ordered Cd0.25Zn0.75S (space group P3m1) by DFT (PBEsol) => lowest zone-center optical phonon frequency (negative if imaginary) 40.67 cm⁻¹
ordered Al0.5In0.5GaS3 (space group R3), +1.5% [11-20] uniaxial strain by DFT-LDA => directional harmonic mean hole mass ⟨1/m_h*⟩⁻¹ 0.585 m_e, elastic strain energy 1.386 meV/atom, axial stress under uniaxial loading (tensile positive) 1.682 GPa
Nb (space group Im-3m) by GFN1-xTB (tight binding) => volume per atom 19.1 Å³/atom; vs observed: volume = 18.56 Å³/atom (diffraction)
BaNi2As2 (space group C2/m), +0.8% biaxial strain in the (001) plane by DFT (PBEsol) => distance from Ni to its farthest first-shell neighbor 2.369 Å, ε_⊥ (normal to the (001) plane) -0.574 %
ordered Sn1.5Ge0.5C (space group P3m1) by PET-OMat-S (machine-learned potential) (remark: without LO-TO splitting) => highest Γ-point phonon frequency 531 cm⁻¹
O3W (space group Ama2), keeping the CrO3 lattice by PBE+D3(BJ) => lowest zone-center optical phonon frequency (negative if imaginary) 14.75 cm⁻¹, average high-frequency dielectric constant 3.822; vs observed: unstrained O3W (P21/c): electronic permittivity = 5 (300 K)
AlInO3 (space group C2/m), P = 4 GPa by HSE06@PBE => theoretical E_gap 4.21 eV
In5PAs2Sb2 (space group Cm), -3.6% biaxial strain in the (010) plane, other dimensions held by PET-OMat-S (machine-learned potential) => elastic strain energy 29.38 meV/atom, mean biaxial stress (tension positive) -4.446 GPa